Simulation summary

Calculations on the (100) surface plane of Ag₂AlGaAs₂I₂ [C2, No. 5] (9.2 Å film) with PBEsol+D3 yield a valence band maximum below the vacuum level of 4.74 eV.
With r2SCAN meta-GGA, we obtain for the (100) surface plane of LaIrSi₃ [I4mm, No. 107] (4.3 Å film) a vacuum work function of 4.15 eV.
Calculations on the point defect V_Te⁰ (site 2 of 2) in WMoS₃Te [P3m1, No. 156] (36-atom cell, from the pure elements) with r2SCAN meta-GGA (remark: doubtful: it includes the strain energy of another functional's geometry) yield a formation energy E_f of 0.98 eV.
With GGA-PBEsol, we obtain for the (010) surface plane of CdZnSe₂ [Pmc2₁, No. 26] (21.6 Å film) a surface energy of 0.34 J/m².
With GGA-PBE, we obtain for α-LiGaO2 [R-3m] a c44 of 44.75 GPa.
With GGA-PBEsol, we obtain for a thin film exposing the (100) face of LaCuAl₃ (about 8 Å thick, with Ni for the outermost Cu) a vacuum work function of 3.90 eV.
With DFT-LDA, we obtain for Mn2V2O7 [C2/m] a maximum site-projected spin moment of 4.382 μB. In the lab, Mn2V2O7 (alpha, triclinic, P-1) shows an ordered moment of 5.19 μB (single crystal, for Mn, 4 K, single-crystal neutron diffraction refinement).
Calculations on the point defect Bi_Sn (site 2 of 2) in GeSi₂C₂Sn [P3m1, No. 156] (25% Bi) with PBE+D3(BJ) (remark: doubtful) yield a density of states N(E) averaged over approximately EF ± 0.4 eV of 0.165 states/eV per atom.